Ba1 O4 Te1 (space group P2_1/c, No. 14), H(O) (site 3 of 4), 1-in-32 replacement by HSE06 -> substitution energy 3.6 eV
In4 Rh3(10-11) slab (space group R-3m, No. 166), 11.5 Å thin film by HSE12s -> N(E) within ~0.2 eV of EF 0.528 states/eV per atom
C2 Ge1 In1 Ti4 (space group P-6m2, No. 187) by r²SCAN -> N(E) within ~0.4 eV of EF 0.382 states/eV per atom
As1 Ga3 In3 Sb5 (space group Cm, No. 8) by optB88-vdW -> N(E) within ~0.4 eV of EF 0.084 states/eV per atom
Mg2Hg2ZnS5 (space group Cm), Te substituting for S (next to 2 Hg, 1 Mg and 1 Zn), 1 in 15 by PBEsol -> substitution energy 0.8 eV
La2 Sb1 Se1(11-20) slab (space group R-3m, No. 166), 6.6 Å thin film by r2SCAN+SOC -> vacuum work function 3.1 eV
Ge2 N1 Sc2 V2 (space group I4/mmm, No. 139), Sn(Ge), 1-in-10 replacement by r²SCAN (remark: doubtful: the cells may differ in a second way, such as a distortion that only some of them made, so their differences needn't come from the stated change) -> cell parameter a 3.922 Å, cell parameter along the c axis 14.09 Å, avg. dopant–NN distance (9 neighbors) 2.913 Å, relative change in volume per atom 1.653 %
half-Heusler TiRhSb (space group F-43m, No. 216) by HSE06 -> theoretical minimum direct energy gap 2.389 eV
Mo1 P3 Ta1 W1 (space group Pmm2, No. 25), neutral V(W) (site 1 of 2), relative to the pure elements, supercell of 48 atoms by r²SCAN -> E_form 1.5 eV
Ni1 Pt3 W1(110) slab (space group C2/c, No. 15), 8.4 Å thin film by WC (remark: doubtful: it includes the strain energy of another functional's geometry) -> specific surface energy 2.7 J/m^2
Cr4 Ta1 Ti1 (space group F-43m, No. 216), Sc(Ti), 1-in-4 replacement by TM -> substitution energy 0.8 eV
Cu1 S2 Y1 (space group P2_1/c, No. 14), Zr(Y), 1-in-8 replacement by optPBE-vdW -> net spin magnetisation per cell 0.943 μB, maximum site-projected spin moment 0.431 μB
H3 Hg1 P1 (space group P2_1/m, No. 11), isolated sheet, N = 3 layers by HISS+SOC -> electron affinity χ 2.8 eV
alpha-NiMoO4 (space group C2/m, No. 12) by mBEEF -> maximum site-projected spin moment 1.655 μB; vs measured: ordered moment = 1.62 μB (for Ni, 1.5 K, neutron powder diffraction)
Ba1 P2 Rh1 Ti1 (space group I-4m2, No. 119) by PBEsol -> N(E) within ~0.2 eV of EF 0.447 states/eV per atom
Bi1 In1 Sn1(110) slab (space group F-43m, No. 216), 10.3 Å thin film by LDA -> N(E) within ~0.2 eV of EF 0.475 states/eV per atom
Al2 Co3 Nb1 (space group P4/mmm, No. 123) by OFR2 -> N(E) within ~0.4 eV of EF 0.578 states/eV per atom
Ag2 In3(100) slab (space group P4/mbm, No. 127), 11.2 Å thin film by HSE06 (remark: doubtful) -> vacuum work function 4.1 eV
RbKZrCl6 (space group I-4) by r²SCAN (remark: doubtful) -> hole effective mass (harmonic mean over directions) 2.288 m_0
As1 Ba2 Ge1 N1 (space group P2_1/m, No. 11), neutral V(Ba) (3-fold site), relative to the pure elements, supercell of 40 atoms by N12 (remark: doubtful: it includes the strain energy of another functional's geometry) -> E_form 3.0 eV
alpha-TeO2 (space group P41212), Ir substituting for Te, 1 in 8 by PBEsol (remark: doubtful) -> theoretical HOMO-LUMO energy gap ΔEHL 0.000 eV
Co1 Mn4 Pt1 (space group P2_1/m, No. 11) by PBEsol (remark: doubtful) -> average distance between Pt and its 12 nearest neighbours 2.564 Å
Ba1 N2 Zr1(100) slab (space group P4/nmm, No. 129), 8.3 Å thin film by HSE12s -> E_vac − E_VBM 3.2 eV
Cu4 P2 Y1 (space group P4_2/mnm, No. 136), neutral V(Y), supercell size: 28 atoms by HSE06 -> N(E) within ~0.4 eV of EF 0.150 states/eV per atom
LiMgCl2Br (space group P21/m), neutral Mg vacancy, 30-atom cell, from the pure elements by HSE06 (remark: doubtful: it includes the strain energy of another functional's geometry) -> E_form 7.2 eV
Li2 O1(110) slab (space group P4_2/mnm, No. 136), 12.1 Å thin film by r²SCAN -> electron affinity χ 0.8 eV
F3 N2 O1 Sr6 (space group C2/m, No. 12), neutral Cu(i), supercell size: 36 atoms by r²SCAN -> largest displacement of a host atom 0.649 Å
Sc2 Sn1 Zn2(100) slab (space group P4/mbm, No. 127), 13.6 Å thin film by HSE06 (remark: doubtful: it includes the strain energy of another functional's geometry) -> specific surface energy 1.3 J/m^2
Co1 Cu2(11-20) slab (space group P-6m2, No. 187), 6.2 Å thin film by HSEsol -> N(E) within ~0.2 eV of EF 0.233 states/eV per atom, spin polarisation in the vicinity of the Fermi level -13.61 %, maximum site-projected spin moment 2.141 μB
Se1 Sn1 (space group P2_1/m, No. 11), isolated sheet, N = 2 layers by HISS (remark: doubtful: the cells may differ in a second way, such as a distortion that only some of them made, so their differences needn't come from the stated change) -> theoretical band gap Eg 1.5 eV; vs measured: Se1 Sn1 (alpha phase monolayer, staggered black-phosphorus type, Pnma): band gap = 2.12 eV (monolayer, film, 4.2 K, scanning tunneling spectroscopy)
Nb2Pd9Sb (space group P4/mmm), neutral Pd vacancy (site 2 of 4), 24-atom cell by r²SCAN -> average outward movement of the atoms coordinating the defect site -0.039 Å, largest displacement of a host atom 0.074 Å
Ga1 Pt2 Sb1 Ti2 (space group I-42d, No. 122) by DD-r2SCANH -> theoretical largest gap near EF 1.219 eV, theoretical HOMO-LUMO energy gap ΔEHL 1.219 eV